CdHgTe$_{2}$ [P3m1] by r2SCAN → calculated direct gap E$_{g}$,dir 0.189 eV
Al2SbBi [I-42d] by LDA (remark: doubtful: the result may owe much to the strain of another method's geometry) → calculated direct gap E$_{g}$,dir 0.472 eV
gamma-CuI [F-43m], (110) surface, 12.6 Å film by HSE06 → calculated direct gap E$_{g}$,dir 2.910 eV; vs expt.: bulk CuI (F-43m): band gap 3.1 eV (approximate value)
Cu2HfSe2Te [C2/m] by HSE06 → calculated direct gap E$_{g}$,dir 1.209 eV
SrTiO3 [P21/m], (010) surface, 3.8 Å film by HSE06 → calculated direct gap E$_{g}$,dir 5.113 eV; vs expt.: bulk SrTiO3 (perovskite, Pm-3m): smallest direct gap 3.75 eV (ellipsometry)
Cs3F2Cl [P-3m1] by PBEsol+D3(BJ) → calculated direct gap E$_{g}$,dir 4.793 eV
Sr2CdSb2 [Cmc21], (110) surface, 9.1 Å film by PBEsol → calculated direct gap E$_{g}$,dir 0.840 eV
MgGa2GeO6 [C2/c], (010) surface, 10.4 Å film by r2SCAN → calculated direct gap E$_{g}$,dir 2.609 eV
Ga$_{2}$NP, film with its surfaces parallel to the (110) planes, thickness ≈ 9 Å, indices referred to the ordered cell, Sb substituted for the outermost P by HSE06 → calculated direct gap E$_{g}$,dir 2.266 eV
CsHSe [R3m], (11$\bar{2}$0) surface plane, 14.0 Å slab by sX-LDA → calculated direct gap E$_{g}$,dir 3.155 eV
CuIn$_{2}$AsSe$_{2}$ [I$\bar{4}$m2], (100) surface plane, 8.4 Å slab by GAM → calculated direct gap E$_{g}$,dir 0.284 eV
RbBS$_{3}$ [P2$_{1}$/c], (001) surface plane, 8.4 Å slab by HSE06 → calculated direct gap E$_{g}$,dir 3.464 eV
CdZn3S4 [R3m], (11-20) surface, 9.6 Å film by HSE06 → calculated direct gap E$_{g}$,dir 3.224 eV; vs expt.: Cd0.25Zn0.75S (alloy, P63mc): band gap 3.2 eV (film, optical absorption)
Mg$_{2}$C$_{3}$ [C2/m], (100) surface plane, 18.6 Å slab by HSE06 → calculated direct gap E$_{g}$,dir 1.988 eV
ZrP$_{2}$O$_{6}$F$_{2}$ [P$\bar{3}$m1] by HSEsol → calculated direct gap E$_{g}$,dir 6.016 eV
BaAgI$_{3}$ [C2/m], (001) surface plane, 10.2 Å slab by r2SCAN → calculated direct gap E$_{g}$,dir 3.508 eV